DFT results

Compound; Symmetry; Case; Theory; Remark; Result; expt.
Na2AgTlF6; R3; ε_biax = -2% in the (11-20) plane; HSE06; -; calculated band gap 2.91 eV; -
MnPd5; Amm2; +1.5% uniaxial strain along [100], other dimensions held; HSE06; -; "D(E) averaged from about 0.4 eV below to about 0.4 eV above E_F 0.734 states/eV per atom; spin polarization near the Fermi level -20.11 %; largest atomic spin magnetic moment 4.494 Bohr magnetons"; -
SiO2; P21/c; -; PBEsol; doubtful: it relaxed to a cell whose proportions differ from the given one's by over 8%; electron effective mass m* 0.48 m0; SiO2 (amorphous): electron mass 0.5 m_e (film, tunnelling effective mass, thermally grown thin oxide, Fowler-Nordheim tunnelling)
CdP2; Pna21; -; HSE06; -; "unit cell dimension a 9.940 Å; cell length b 5.438 Å; length of lattice vector c 5.200 Å; density 4.120 g/cm^3; mean nearest-neighbour (NN) spacing 2.297 Å; shortest bond length from Cd to its first coordination sphere 2.562 Å"; a = 9.9, b = 5.408, c = 5.171 Å (diffraction, on the paper's own axes), density 4.18 g/cm³ (α, single crystal, X-ray)
Fr8Pd4Bi3Sb; Imm2; -; r2SCAN; -; D(E) averaged from about 0.4 eV below to about 0.4 eV above E_F 0.673 states/eV per atom; -
Rh6CoCuGa8; I4/mmm; -; N12; -; net magnetic moment μ 0.03 μ_B/atom; -
MgCu2WN4; I-42m; under uniaxial strain of +3% in the [100] direction, other dimensions fixed; r2SCAN; -; "mean nearest-neighbour (NN) spacing 1.945 Å; shortest bond length from N to its first coordination sphere 1.886 Å; maximum first-shell N–neighbour separation r_max 2.094 Å"; -
In2F3; C2/m; +1.5% biaxial (001) strain at constant perpendicular cell length; r2SCAN; -; calculated band gap 1.36 eV; -